According to SevenNet-0 (machine-learned potential), La2InSi [Fm-3m] (remark: without LO-TO splitting) has a highest phonon wavenumber at q = 0 (without LO–TO splitting) of 122 1/cm.

At the TM level, HfTaSi2O7 [C2, #5] (remark: doubtful: it includes the strain energy of another functional's geometry) shows a formation energy from the elements of -2.64 eV per atom.

According to PBEsol, In3Al2GaN6 [C2/m, #12] has an average of the 6 shortest interatomic distances from the N site of 2.201 Å.

At the AM05 level, TaWMo4 [Cmmm, #65] shows a cell volume per atom of 15.6 Å³/atom.

According to PBEsol, Ta2Si [I4/mcm, #140] (under biaxial strain of +3% in the (001) plane) has a cell volume per atom of 16.4 Å³/atom.

At the PBEsol level, Na2CdCl2Br2 [I4/mmm, #139] shows an effective mass of electrons of 0.40 mₑ.

According to PBEsol, half-Heusler TiIrAs [F-43m] has a formation energy from the elements of -0.84 eV per atom.

At the LAK level, AlH3 [Immm, #71] shows a computed direct band gap of 3.168 eV. Experimentally, AlH3 (R-3c) has an optical gap of 3.72 eV (powder, UV-vis diffuse reflectance absorption edge).

According to PBEsol, PbCd2S2Se [Cmc2_1, #36] has a softest optical mode frequency at q = 0 (negative if unstable) of 34.86 1/cm.

According to optB86b-vdW, Co6ZnGaSn4 [P6/mmm, #191] has a magnetization M of 0.26 μB/atom.

At the WC level, SrLaNb2O6 [I-42m, #121] shows a computed Eg of 0.00 eV.

At the MS0 level, Li2RaPbSe4 [I-42m, #121] shows a harmonic average of the effective mass of holes over crystal directions of 0.886 mₑ.

According to mBEEF, YHf2B6 [P6/mmm] (on the lattice of ScHf2B6) has a density of states within about 0.2 eV of the Fermi energy of 0.141 states/eV per atom.

At the r2SCAN level, KLiMgSe2 [I-4m2, #119] shows an effective mass of electrons of 0.26 mₑ.

At the r2SCAN level, TiSe [P6_3/mmc, #194] shows a density of states within about 0.2 eV of the Fermi energy of 0.624 states/eV per atom and a mean Fermi speed of 2.374 10⁵ m/s.

At the HSE06 level, Ba2Zn2As2O [I4/mmm, #139] shows a computed Eg of 0.00 eV.